DFT results

Compound, Symmetry, Case, observed, Method, Result
Ca₄AsSe₂Cl, "I4/mmm, no. 139", -, -, DFT-LDA, incompressibility 51 GPa
LiLa2AuO2Te2, P-4m2, +0.75% biaxial strain in the (001) plane, -, r²SCAN, total energy per atom referenced to zero strain 0.911 meV per atom; mean in-plane normal stress in the tension-positive convention 0.885 GPa
BeCu₂SnSe₂S₂, "C2, no. 5", -, -, r2SCAN-L, formation enthalpy -0.52 eV atom⁻¹
TaTi₂InB, "P4/mmm, no. 123", -, -, r2SCAN+SOC, cell volume per atom 16.3 A^3/atom
TlCdInCl6, P312, -, -, GGA-PBEsol, formation enthalpy -1.14 eV atom⁻¹
Ta₂WVC₂, "Pm, no. 6", -, -, HSE, electronic density of states near the Fermi level (within about 0.2 eV) 0.338 states/eV per atom
BaMg₂Sb₂, "I4/mmm, no. 139", -, -, HSE, theoretical bandgap energy 0.90 eV
M'-LuTaO4, P2/c, -1.2% biaxial strain in the (100) plane, -, GGA-PBEsol, theoretical minimum vertical band gap 4.287 eV
ScLa₂Y, "I4̄m2, no. 119", -, -, GGA-PBEsol, lowest zone-center optical phonon frequency (negative if imaginary) 53.82 cm⁻¹
In2Al3P5, I-4m2, at 3 GPa, -, DFT-LDA, cell volume per atom 21.1 A^3/atom
BeZn4SeTe4, Imm2, -1.5% biaxial strain in the (001) plane, -, PET-OMAD-S+D3(BJ) (machine-learned potential), total energy per atom referenced to zero strain 2.662 meV per atom; mean in-plane normal stress in the tension-positive convention -1.163 GPa
Al₂PAs, "Pmc2₁, no. 26", +0.5% strain applied along the [100] axis, -, r²SCAN, theoretical minimum vertical band gap 2.112 eV
AuPd, "P6̄m2, no. 187", -, -, PBEsol+SOC, theoretical bandgap energy 0.00 eV
fluorite-type PtSn₂, "Fm3̄m, no. 225", -1.2% (110) biaxial strain, unstrained PtSn2 (Fm-3m): volume = 22.25 Å³/atom (diffraction), HSE, cell volume per atom 22.3 A^3/atom
In5P2As3, I-4m2, -, -, DFT-LDA, cell volume per atom 26.1 A^3/atom
Cs₂CdCl₃I, "I4mm, no. 107", -, -, DFT-LDA, polycrystalline shear modulus in the Voigt-Reuss-Hill approximation 6.91 GPa; Young's modulus E in the Hill approximation 18.76 GPa; c11 44.63 GPa; c12 13.05 GPa; c13 11.64 GPa